DFT (PBE) gives half-Heusler ScAuSn ([001] axis strained by +3%, remaining dimensions unchanged) a strain energy per atom of 7.968 meV atom⁻¹ and an axial stress under uniaxial loading (tensile positive) of 3.570 GPa.

DFT (PBEsol) gives CoAg (space group P6<sub>3</sub>/mmc, #194) (lattice parameters set to CoPd values) a net spin moment of 0.8 μB per atom.

DFT-LDA gives TaWS<sub>4</sub> (space group P2/m, #10) a D(E) averaged from about 0.2 eV below to about 0.2 eV above E<sub>F</sub> of 0.496 states/eV per atom.

DFT (PBE) gives MnVSb<sub>2</sub> (space group P-3m1, #164) a net spin moment of 1.1 μB per atom.

DFT (PBEsol) gives Al4PSb3 (space group P-4m2) (+4.5% shear strain between [001] and [110]) an average nearest-neighbor distance ⟨d<sub>NN</sub>⟩ of 2.559 angstrom, a shortest P–neighbor distance in the first coordination shell of 2.442 angstrom and a longest P–neighbour distance in the first coordination sphere of 2.469 angstrom.

GW (G0W0 from PBE) predicts that half-Heusler titanium cobalt antimonide (space group F-43m, #216) has a calculated energy band gap of 1.4 eV.

DFT (PBE) predicts that GeSc<sub>2</sub>Te<sub>4</sub> (space group R-3m, #166) (remark: doubtful) has a D(E) averaged from about 0.2 eV below to about 0.2 eV above E<sub>F</sub> of 0.933 states/eV per atom.

revPBE predicts that B2 PdCu (space group Pm-3m) (at 6 GPa) has a V/N of 14 Å^3/atom. Measurements on PdCu (Pm-3m) at ambient pressure find a volume of 13.34 Å³/atom (diffraction).

r2SCAN meta-GGA gives CoPt<sub>2</sub>Si<sub>6</sub> (space group Immm, #71) (under 2.5 GPa) a D(E) averaged from about 0.2 eV below to about 0.2 eV above E<sub>F</sub> of 0.149 states/eV per atom.

DFT (PBE) predicts that InGa2AlO6 (space group Cm) (remark: without LO-TO splitting) has an ω<sub>max</sub>(Γ) of 732 cm-1.

PET-MAD-S 1.6 (machine-learned potential) gives In<sub>2</sub>GaSb<sub>3</sub> (space group Imm2, #44) a V/N of 33 Å^3/atom.

DFT (PBE) predicts that Sr<sub>3</sub>LaSi<sub>8</sub> (space group R32, #155) has a density ρ of 3.724 g/cm3, an average nearest-neighbor distance ⟨d<sub>NN</sub>⟩ of 2.674 angstrom, a lattice parameter along the a axis of 9.234 angstrom, a lattice parameter c of 11.35 angstrom and a ⟨d⟩ from the La site to its 8 NNs of 3.260 angstrom.